| crystal | space group | case | theory | remark | result | measured |
|---|---|---|---|---|---|---|
| hexagonal Laves phase Be2V | - | - | DFT (LDA) | - | volume per atom 9 Å^3/atom | - |
| Ge3Si | R3m | (0001) in-plane biaxial strain of -1% | DFT-PBEsol | - | theoretical min. direct gap 0.457 eV | - |
| Al6IrRuTi | P4mm | - | MS-PBEl | - | E_f -0.4 eV per atom | - |
| HfCuP | P-6m2 | - | HISS+SOC | - | lowest zone-centre optic mode frequency (negative when imaginary) 119.3 cm^-1 | - |
| TlIn3H4S4 | P1 | - | MACE-MPA-0+D3(BJ) (machine-learned potential) | - | volume per atom 25 Å^3/atom | - |
| AuMoTa2 | Fm-3m | - | BEEF-vdW | - | theoretical band gap 0.0 eV | - |
| MgO (magnesia) | P63mc | at the lattice parameters of ZnO | PET-OMat-S (machine-learned potential) | without LO-TO splitting | maximum zone-center phonon frequency (no LO-TO splitting) 644 cm^-1 | unstrained MgO (rocksalt, Fm-3m): highest zone-centre phonon = 401 cm⁻¹ (powder, IR absorption) |
| LiZn2GaAl | I-4m2 | - | DFT-HSE06 | - | volume per atom 18 Å^3/atom | - |